Computed values

compound  symmetry  system  method  remark  result  experiment
Pt2In3  -  (0001) film, about 11 Å thick  HSE06 hybrid DFT  -  density of states within about 0.2 eV of the Fermi level 0.248 states/eV per atom  -
stannite-type Cu₂CdSnSe₄  -  point defect Ge_Se, on 1 of 16 sublattice sites  HSE06 hybrid DFT  doubtful: it includes the strain energy of another functional's geometry  substitution energy 2.9 eV  -
La₂Rh₂Au  P4/mbm  (100) face, slab thickness = 11.1 Å  r2SCAN meta-GGA  -  mean distance to the nearest neighbour 2.749 Å; distance between the film's outermost nuclei 10.45 Å; shortest distance between two atoms 2.603 Å  -
MgCu₂SiS₄  Pmn2₁  point defect Pt_Cu, 6.25% Pt substitution  HSE06 hybrid DFT  -  calculated widest gap near the Fermi level 1.759 eV; calculated gap between filled and empty levels 1.191 eV; net spin moment of the cell 1 μB; largest spin moment on one atom 0.402 μB  undoped MgCu2SiS4 (Pmn21): band gap 3.2 eV (powder, UV/Vis/NIR diffuse reflectance)
ilmenite-type NiTiO₃  -  point defect Te_Ti, on 1 of 8 sublattice sites  GGA-PBEsol  not the ground state  net spin moment of the cell 16 μB; largest spin moment on one atom 1.506 μB  -
Hf₄SSe₆Te  P3m1  point defect V_Se[0] (site 5 of 6), 36-atom supercell, elemental reference states  MACE-MPA-0 (machine-learned potential)  doubtful: it includes the strain energy of another functional's geometry  defect formation energy 2.7 eV  -
Sc₂PAs  R3̄m  -  r2SCAN meta-GGA  -  lattice constant a 3.816 Å; lattice constant c 18.69 Å  -
V₈O₁₉Br  Cm  -  r2SCANh  -  calculated widest gap near the Fermi level 1.775 eV; calculated gap between filled and empty levels 0.618 eV; largest spin moment on one atom 0.524 μB  -
LaIrZn  P31m  point defect Al_Zn, on 1 of 9 sublattice sites  r2SCAN meta-GGA  -  density of states within about 0.4 eV of the Fermi level 0.490 states/eV per atom  -
Ta₃W₁₃  Amm2  point defect Nb_Ta (next to 2 Ta and 6 W), on 1 of 6 sublattice sites  HSE06 hybrid DFT  -  density of states within about 0.4 eV of the Fermi level 0.307 states/eV per atom  -
SrNi₂Si₂N  I4/mmm  (100) face, slab thickness = 7.6 Å  HSE06 hybrid DFT  -  density of states within about 0.2 eV of the Fermi level 0.270 states/eV per atom  -
Zr4CN  I41md  -  GGA-PBEsol  -  volume 16 Å³ per atom  -
KNa₂P  Pmmn  (010) face, slab thickness = 6.4 Å  HSE06 hybrid DFT  -  surface energy 0.3 J/m²  -
HfTa₄Nb₂C₇  C2/m  point defect V_C[0] (next to 2 Hf, 1 Nb and 3 Ta), 28-atom supercell, elemental reference states  PET-OMat-S (machine-learned potential)  -  defect formation energy 0.5 eV  -
Li₂ZnSi  P3̄m1  point defect Ga_Zn, on 1 of 18 sublattice sites  r2SCAN meta-GGA  doubtful  substitution energy 0.2 eV  -
Y4ScCu5  P4/mmm  (110) surface, 7.2 Å film  HSE06 hybrid DFT  -  work function 3.2 eV  -
FeAuZn  P4/nmm  Al substituting for Fe, 1 in 8  HSE06 hybrid DFT  -  density of states within about 0.4 eV of the Fermi level 0.297 states/eV per atom; spin polarisation near the Fermi level -21.54 %; net spin moment of the cell 20.05 μB; largest spin moment on one atom 3.133 μB  -
ZnMnSiO₅  P1̄  point defect Fe_Mn (site 1 of 2), on 1 of 4 sublattice sites  GGA-PBEsol  not the ground state  net spin moment of the cell 13 μB; largest spin moment on one atom 2.963 μB  -
KBrF6  R-3m  (11-20) surface, 11.5 Å film  HSE06 hybrid DFT  -  calculated band gap 5.1 eV  -
hexagonal ZrO  -  point defect Zn_Zr (6-fold site), on 1 of 18 sublattice sites  r2SCAN meta-GGA  -  substitution energy 4.1 eV  -
SrFe₂PAs  I4mm  point defect Pb_As, on 1 of 5 sublattice sites  PET-OMat-S (machine-learned potential)  -  substitution energy 2.3 eV  -
GdAu₂Si₂  I4/mmm  (100) face, slab thickness = 4.2 Å  r2SCAN meta-GGA  -  work function 4.3 eV  -
Ag4Al5  C2/m  Pb substituting for Ag (next to 5 Ag and 7 Al), 1 in 12  r2SCAN meta-GGA  doubtful  substitution energy 1.1 eV  -
Ti₅Ni₇  P3̄m1  (101̄0) face, slab thickness = 4.1 Å  PET-OMat-S (machine-learned potential)  -  surface energy 2.2 J/m²  -